Simulation summary

cubic Mg3ZrN3F (Pm-3m), temperature: 300 by Boltzmann equation in r2SCAN → r²SCAN-calculated mean κph at 300 K 14.4 W/mK
AlOCl (Pca21) by r2SCAN+D4 → density 2.34 g/cm3, E_hull (compound itself excluded from the hull) 33 meV per atom [measured: AlOCl (Pmmn): density 2.6 g/cm³ (powder, X-ray density, X-ray diffraction)]
tetragonal Th-Al compound Th2Al (I4/mcm) by r²SCAN → signed spin polarisation of the current (majority +, minority −) 0.0 %
rhombohedral Ba4N2HCl (R-3m) by G0W0@r2SCAN (with r2SCAN's spin-orbit coupling added) → minimum vertical band gap from one-shot GW with spin-orbit coupling 2.14 eV, lowest direct bandgap relative to the fundamental bandgap (one-shot GW with spin-orbit interaction) 0.05 eV
SrRhIrAs2 (I-4m2) by r²SCAN → calculated Eg 0.0 eV
orthorhombic SiCH2Br2 (C2221) by r2SCAN+rVV10 → density 2.93 g/cm3, E_hull (compound itself excluded from the hull) -6 meV per atom, cohesive energy of the solid 3.90 eV per atom
tetragonal rubidium fluoride (RbF3) (I41/amd) by r2SCAN+rVV10 → density 3.43 g/cm3, E_hull (compound itself excluded from the hull) 156 meV per atom, cohesive energy of the solid 2.33 eV per atom
B4P4N4Se3 (Cm) by r²SCAN → total magnetic moment per atom 0.0 μB per atom
rhombohedral Pb2ThSi2O8 (R-3m) by r2SCAN+rVV10 → total magnetic moment per atom 0.0 μB per atom
tetragonal Mg2Ir5B2As (P4/mbm) by a learned potential, quasi-harmonic to first order, on a structure that the potential relaxed and DFT didn't → average linear thermal expansion coefficient at 300 K (machine-learning potential) 8.7 ppm/K, mean αL (ML potential, 300–1000 K) 9.4 ppm/K, Grüneisen parameter γ at 300 K (MLIP) 2.13, thermal pressure coefficient αK_T at 300 K (MLIP) 5.95 MPa/K, αa(300 K) from a machine-learned interatomic potential 4.9 ppm/K, coefficient of thermal expansion in the b direction at 300 K calculated with a machine learning interatomic potential 4.9 ppm/K
tetragonal Na-Ga compound NaGa4 (I4/mmm) by r²SCAN → volume per atom 20 A^3/atom [measured: volume 19.96 Å³/atom (diffraction)]
Rb5BrF4 (R-3m) by HSE06 → calculated minimum direct energy gap 4.95 eV
monoclinic Sr3O2I2 (C2/m) by r2SCAN+rVV10 → volume per atom 28 A^3/atom
trigonal lithium actinium molybdenum oxide (LiAcMo3O8) (P3m1) by r2SCAN+U → density 6.50 g/cm3, E_hull (compound itself excluded from the hull) 126 meV per atom
Li2TlIn (Fm-3m) by anisotropic Eliashberg theory in PBEsol, with spin-orbit coupling → anisotropic Migdal–Eliashberg critical temperature Tc with spin–orbit coupling (SOC) 2.7 K
tetragonal LiTcO2F4 (P-421m) by r2SCAN+rVV10 with independent particles and HSE06's gap, at 589 nm → Δn at 589 nm (for hν < direct Eg) 0.036, refractive index at 589 nm (for photon energies below the direct gap) 1.98